Task: estimate the r²SCAN result for monoclinic Ti3V2N4 (C2/m, #12).
Answer: atomic volume 10.0 Å³ per atom

Q: What does r2SCAN+rVV10 give for plumboselite (Pb3SeO5)?
A: The atomic volume is 17.8 Å³ per atom.
Experiment gives it a volume of 18.11 Å³/atom (diffraction).

Task: estimate the PBEsol result for monoclinic LuWO4 (P2/c, #13).
Answer: atomic volume 11.7 Å³ per atom

Task: estimate the HSE06 result for orthorhombic Ta3NbS8 (Immm, #71).
Answer: atomic volume 20.0 Å³ per atom

Q: What does PBEsol give for orthorhombic W3NbMo2Pt2 (I212121, #24)?
A: The atomic volume is 15.5 Å³ per atom.

Q: What does PBEsol give for monoclinic Cs4IrS4 (C2/m, #12) (remark: not the ground state)?
A: The atomic volume is 34.2 Å³ per atom.

Q: What does HSE06 give for orthorhombic Rb2KOCl (Cmcm, #63)?
A: The atomic volume is 29.6 Å³ per atom.

Q: What does PBEsol give for tetragonal Ti3MoC4 (I4/mmm, #139)?
A: The atomic volume is 9.9 Å³ per atom.

Q: What does PBEsol give for SrNiH6 (R-3m)?
A: The atomic volume is 8.9 Å³ per atom.

Q: What does PBEsol give for HfHgGa2 (C2/m)?
A: The atomic volume is 17.9 Å³ per atom.

Task: estimate the r²SCAN result for triclinic Ba8SnGe3P8 (P1, #1).
Answer: atomic volume 30.5 Å³ per atom

Q: What does r²SCAN give for monoclinic BaTiO3 (P21/m, #11)?
A: The atomic volume is 19.2 Å³ per atom.
When BaTiO3 (R3m) is measured, the volume is 12.85 Å³/atom (diffraction).

Q: What does PET-MAD-S 1.6 (machine-learned potential) give for cubic Cu3Si (Pm-3m, #221)?
A: The atomic volume is 11.7 Å³ per atom.

Q: What does r²SCAN give for monoclinic Pb2Sn4S4TeSe (Cm, #8)?
A: The atomic volume is 29.8 Å³ per atom.

Task: estimate the CHGNet 0.3.0 (machine-learned potential) result for tetragonal NiFe (P4/nmm, #129).
Answer: atomic volume 11.1 Å³ per atom
Experiment gives NiFe (P4/mmm) a volume of 11.49 Å³/atom (diffraction).

Q: What does HSE06 give for tetragonal CdZnGe2As4 (I-4, #82)?
A: The atomic volume is 24.0 Å³ per atom.

Task: estimate the vdW-DF3-opt1 result for orthorhombic Sc2ZrNiCu2Al3 (Amm2, #38).
Answer: atomic volume 15.9 Å³ per atom

Q: What does PBEsol give for cubic Fe9Se8 (Fm-3m, #225) (remark: doubtful)?
A: The atomic volume is 16.3 Å³ per atom.

Q: What does MEAM (force field) give for Cr5Mn (C2/m)?
A: The atomic volume is 12.1 Å³ per atom.

Task: estimate the PBEsol result for orthorhombic Nb4BC (Fdd2, #43).
Answer: atomic volume 14.1 Å³ per atom

Q: What does MACE-MPA-0 (machine-learned potential) give for orthorhombic Au4Si (C2221, #20) (remark: doubtful)?
A: The atomic volume is 18.9 Å³ per atom.

Task: estimate the r2SCAN+D3(BJ) result for Au3Te6Br2Cl (P1).
Answer: atomic volume 29.3 Å³ per atom

Q: What does PET-OMat-S (machine-learned potential) give for tetragonal SrCu2Si2 (I4/mmm, #139)?
A: The atomic volume is 17.4 Å³ per atom.
In experiments on SrCu2Si2 (I4/mmm), the volume is 17.64 Å³/atom (diffraction).

Task: estimate the PBEsol result for Ti2Mo (I4/mmm).
Answer: atomic volume 15.9 Å³ per atom

Task: estimate the PET-OMat-S (machine-learned potential) result for triclinic Fe9Al8In4 (P1, #1).
Answer: atomic volume 14.9 Å³ per atom

Task: estimate the r²SCAN result for rhombohedral In5P4As (R-3m, #166).
Answer: atomic volume 21.2 Å³ per atom

Q: What does PET-OMat-S (machine-learned potential) give for MgZrAl (P-62m)?
A: The atomic volume is 20.1 Å³ per atom.

Q: What does SOGGA11 give for triclinic Cd2Hg4Se3S3 (P1, #1)?
A: The atomic volume is 30.3 Å³ per atom.

Task: estimate the SevenNet-l3i5 (machine-learned potential) result for wolframite-type GaTaO4 (P2/c, #13).
Answer: atomic volume 11.0 Å³ per atom

Q: What does PET-OMAD-S (machine-learned potential) give for rhombohedral Ag6Cu (R-3, #148)?
A: The atomic volume is 15.9 Å³ per atom.

Task: estimate the SCAN+rVV10 result for monoclinic MnPtSe3S (Pm, #6) (remark: doubtful: the cell isn't fully relaxed).
Answer: atomic volume 20.8 Å³ per atom

Task: estimate the PBEsol result for tetragonal MgSc3In2 (P4/mmm, #123).
Answer: atomic volume 21.8 Å³ per atom